Computed values

Ag2Ga2Se3Te [C2] was studied in DFT-r2SCAN, where its density equals 5.69 g/cm³, its energy above competing phases equals 9 meV/atom and its cohesive energy equals 3.14 eV/atom.
beryllium phosphide (BeP2) [C2/c] was studied in DFT-r2SCAN, where its theoretical band gap equals 1.07 eV.
Within r2SCAN+rVV10, a (011)-oriented surface of lanthanum mercury oxide (La3HgO) [Imma] is found to have a surface energy of 1.14 J/m2.
The (111) surface of Rh5Pt2 [C2/m] was studied in DFT-r2SCAN, where its surface energy equals 2.41 J/m2.
Within DFT-r2SCAN, Ag2CdS3SiTe [Cm] is found to have a shear modulus of 16 GPa and a Young's modulus of 44 GPa.
Within DFT-r2SCAN, the point defect Si_i in hafnium tantalum carbide (Hf2TaC3) [Pnma] is found to have a binding energy of one added Si atom of -6.04 eV, a volume that one added Si atom takes up of 17.9 Å³ and a change of the cell's net moment with one Si atom added of 0.00 μB.
Within optB86b-vdW, niobium platinum telluride (Nb2PtTe6) [C2/m] is found to have a theoretical band gap of 0.00 eV.
Tb4RuGa12 [Im-3m] was studied in DFT-r2SCAN, where its bulk modulus equals 90 GPa.
A (103)-oriented surface of La-Pd-Al compound LaPd2Al2 [P4/nmm] was studied in r2SCAN+rVV10, where its work function equals 3.85 eV.
cubic BaSnO3 [Pm-3m] (start: r²SCAN) was studied in G0W0@r2SCAN, where its least direct gap by G0W0 from r2SCAN equals 3.43 eV and its excess of the least direct gap over the band gap by G0W0 from r2SCAN equals 0.46 eV. Experimentally, BaSnO3 (Pm-3m) has a smallest direct gap of 3.57 eV (cubic perovskite, single crystal, 300 K, STEM-EELS).
Within DFT-r2SCAN, As7C8CoTi16 [Amm2] is found to have a formation energy of -0.93 eV/atom.
calcium manganese tin oxide (CaMnSnO4) [Pmc2_1] was studied in r2SCAN+U, where its volume equals 12.0 Å³/atom.
beryllium oxide (BeO) [F-43m] was studied in DFT-r2SCAN, where its shear modulus equals 166 GPa and its Young's modulus equals 399 GPa. Experiment gives BeO (P63mc) a Young's modulus of 380 GPa (ceramic, 298 K). Experiment gives BeO (wurtzite, P63mc) a shear modulus of 165.33 GPa (298 K, Hill average of single-crystal elastic constants, ultrasonic pulse).
Within DFT-r2SCAN, a (01-11)-oriented surface of Na-Ag-In compound Na2Ag4In3 [P-3m1] is found to have a surface energy of 0.50 J/m2.
Within DFT-r2SCAN, strontium palladium phosphide (Sr2Pd3P3) [Immm] is found to have a formation energy of -1.01 eV/atom.
Within DD-r2SCANH with spin-orbit coupling, barium lead oxide (BaPb3O4) [P-3m1] is found to have a theoretical band gap of 3.09 eV.
Within DFT-PBEsol, a (331)-oriented surface of cubic Laves phase HfNi2 (spin-paired calculation) is found to have a work function of 4.04 eV.
A (001)-oriented surface of Mg-Ag compound Mg3Ag2 [I4/mmm] was studied in DFT-r2SCAN, where its adsorption energy of H by r2SCAN equals -0.106 eV, its adsorption energy of CO by r2SCAN equals -0.70 eV and its adsorption energy of H less that of CO by r2SCAN equals 0.60 eV.
A (001)-oriented surface of copper cadmium aluminum telluride (CuCdAlTe3) [C222_1] was studied in r2SCAN+rVV10, where its surface energy equals 0.53 J/m2.
Within r2SCAN+rVV10, SSb2Sn2Te4 [P-3m1] is found to have a bulk modulus of 36 GPa.
Within DFT-HSE06, orthorhombic ZnSiN2 [Pna21] is found to have a theoretical least direct gap of 5.21 eV.
B2 NiSi [Pm-3m] was studied in DFT-r2SCAN, where its energy of the cheapest swap of two unlike atoms equals 0.68 eV.
Within DFT-r2SCAN, scandium titanium oxide (ScTiO) [P3m1] is found to have a density of 4.41 g/cm³, an energy above competing phases of 166 meV/atom, a cohesive energy of 5.83 eV/atom and a states at Fermi level of 0.67 per eV per atom.
Within r2SCAN+rVV10, the point defect Cu_i in magnesium cadmium telluride (MgCdTe2) [P-4m2] (remark: may include the filling of a band) is found to have a binding energy of one added Cu atom of -2.26 eV.